[r2SCAN+rVV10] 1T-TiS2, ε_[11-20] = +2%, uniaxial: cell volume per atom = 19.5 Å^3/atom [observed: unstrained TiS2 (P-3m1): volume = 19.14 Å³/atom (diffraction)]
[r2SCAN+rVV10] RuCa2N2 [#139]: cell volume per atom = 15.9 Å^3/atom
[MACE-MPA-0 (machine-learned potential)] SiPdGe [#189]: cell volume per atom = 17.3 Å^3/atom
[hybrid DFT (HSE06)] PdV2 [#69]: cell volume per atom = 13.6 Å^3/atom
[DFT (r2SCAN)] RbNbSe3 [Cmc21], -1% biaxial strain in the (001) plane: cell volume per atom = 29.1 Å^3/atom
[PET-OMat-S (machine-learned potential)] InAu4Sr [#216]: cell volume per atom = 22.0 Å^3/atom
[PET-OMAD-S (machine-learned potential)] MoPt2-type Pt2W, ε_[100] = -0.75%, uniaxial: cell volume per atom = 14.9 Å^3/atom
[DFT (r2SCAN)] Zn3Hg2MgTe6 [#156], ε_[0001] = -2.4%, uniaxial: cell volume per atom = 31.3 Å^3/atom
[PET-MAD-S 1.6 (machine-learned potential)] CsFrAt2 [#123], (001)-plane biaxial strain: +0.8%: cell volume per atom = 59.3 Å^3/atom
[PET-OMat-S (machine-learned potential)] Sn3C2Si3 [P3m1]: cell volume per atom = 18.5 Å^3/atom
[r2SCAN+rVV10] ordered WSe1.5Te0.5 [#156]: cell volume per atom = 21.8 Å^3/atom
[AM05] ordered Hf0.5Zr0.5TaN2 [#25]: cell volume per atom = 10.9 Å^3/atom
[hybrid DFT (HSE06)] CoTi2 [#140]: cell volume per atom = 14.6 Å^3/atom [observed: CoTi2 (Fd-3m): volume = 12.70 Å³/atom (diffraction)]
[PET-MAD-S 1.6 (machine-learned potential)] AlAgSe2O8 [#12]: cell volume per atom = 13.0 Å^3/atom
[DFT (r2SCAN)] Na2AgCl3 [I4/mmm]: cell volume per atom = 21.7 Å^3/atom
[DFT (PBEsol)] ScMgB4 [#51], superlattice, 2/2 stacking: cell volume per atom = 9.6 Å^3/atom
[DFT (PBEsol)] ordered Rb0.5Cs0.25K0.25AgTe [#12]: cell volume per atom = 33.5 Å^3/atom
[hybrid DFT (HSE06)] Mg2Cd2ZnSe5 [Imm2]: cell volume per atom = 26.7 Å^3/atom
[r2SCAN+SOC] In4GaPAs4 [Imm2], -2.4% uniaxial strain along [010]: cell volume per atom = 26.4 Å^3/atom
[MACE-MPA-0 (machine-learned potential)] Ag2CO3 [#11], under an applied pressure of 10 GPa: cell volume per atom = 11.7 Å^3/atom [observed: Ag2CO3 (P21/m) at ambient pressure: volume = 12.57 Å³/atom (diffraction)]
[DFT (PBEsol)] Pd3AuW2 [#25]: cell volume per atom = 15.0 Å^3/atom
[DFT (PBEsol)] Cd2Zn [#225]: cell volume per atom = 20.8 Å^3/atom
[rSCAN] NaKRbP [#186]: cell volume per atom = 32.2 Å^3/atom
[LAK] SnMgF6 [#225]: cell volume per atom = 15.2 Å^3/atom